| Compound | Space group | System | measured | Theory | Remark | Result |
|---|---|---|---|---|---|---|
| Cs3CuF6 | P-1 | at 4 GPa | - | r²SCAN | - | largest spin moment on one atom 1.227 μB |
| α-SnS | Pnma | pressure: 3 GPa | SnS (orthorhombic layered Pmcn, Pnma) at ambient pressure: smallest direct gap = 1.29 eV (300 K, polarised photoluminescence) | HSE | - | calculated smallest direct gap 1.294 eV |
| Ga3AlP3N | Amm2 | - | - | r²SCAN | - | density 4.038 g/cm³; mean distance to the nearest neighbour 2.169 Å; lattice constant a 3.654 Å; lattice constant b 7.403 Å; lattice constant c 10.43 Å; mean distance from the N site to its 4 nearest neighbours 2.073 Å |
| MnCr7 intermetallic | I4/mmm | - | - | r²SCAN | doubtful; without LO-TO splitting | highest zone-center phonon frequency 291 cm⁻¹ |
| L12 PtFe3 | Pm-3m | - | saturation moment per atom = 2.15 μB | HSE | - | net magnetic moment 2.5 μB per atom |
| Gd2MnFe2 intermetallic | Immm | pressure: 7.5 GPa | - | GGA-PBEsol | - | longest distance from Gd to its first shell of neighbours 3.223 Å; change in volume -5.893 % |
| HfZrCN | R3m | - | - | HSE | - | volume 12 Å³ per atom |
| Mo2Al intermetallic | P-3m1 | - | - | HSE | - | elastic Debye temperature 482.7 K |
| W3Mo3Ru2 | P-4m2 | - | - | GGA-PBEsol | without LO-TO splitting | highest zone-center phonon frequency 265 cm⁻¹ |
| 2H-CuAlO2 | - | under uniaxial strain of -1.5% in the [1-100] direction | unstrained CuAlO2 (P63/mmc): volume = 9.99 Å³/atom (diffraction) | rigid-ion Morse (force field) | - | volume 10 Å³ per atom |
| BaB2PbO6 | R-3 | - | - | GGA-PBEsol | - | lowest optical phonon at the zone centre (negative if imaginary) 75.95 cm⁻¹; mean electronic relative permittivity 3.953; long-wavelength refractive index (mean over directions) 1.988; birefringence (extraordinary less ordinary index) -0.255 |
| In3GaBi4 intermetallic | I-42m | - | - | HSE | - | density of states within about 0.2 eV of the Fermi level 0.026 states/eV per atom |
| Ba2AgAs | R-3m | on the lattice of Ba2AgP | - | r²SCAN | - | mean distance to the nearest neighbour 3.308 Å; mean distance from the As site to its 6 nearest neighbours 3.227 Å |
| hafnium titanium antimonide HfTiSb | P4/nmm | - | - | r2SCAN+D3(BJ)-ATM | - | formation energy -0.6 eV per atom |
| NbAg4 | I4/m | - | - | LAK | - | density of states within about 0.2 eV of the Fermi level 0.908 states/eV per atom |
| PtAu intermetallic | Pmma | - | - | EAM (force field) | - | volume 16 Å³ per atom |